DFT results

CaAu2GeS2Se2 in C2, monoclinic, +1.2% biaxial strain in the (100) plane / r2SCAN+D3(BJ) / calculated energy band gap 1.2 eV
C3H5N3O4 in Cc, monoclinic / HSE06+D3(BJ) / calculated energy band gap 5.2 eV
SrNbSe3 in Pm-3m, cubic / GGA-PBEsol / calculated energy band gap 0.0 eV
Rb5AgO2Te in P4/mmm / GGA-PBEsol / calculated energy band gap 1.3 eV
ordered In0.5Al0.5P in P3m1, trigonal, on the lattice of InAlAs2 / HSE / calculated energy band gap 1.8 eV; vs experimental value: In0.5Al0.5P (zincblende random alloy, F-43m): smallest direct gap = 2.6 eV (film, low-temperature optical absorption)
In2BiTe in P4/mmm, tetragonal / HSE / calculated energy band gap 0.0 eV
Pt4CoAl5 in P4/mmm, tetragonal / v2-sregTM / calculated energy band gap 0.0 eV
ordered GeSe0.5Te0.5, 2D form, +0.75% biaxial strain in its plane / HLE17 / calculated energy band gap 1.1 eV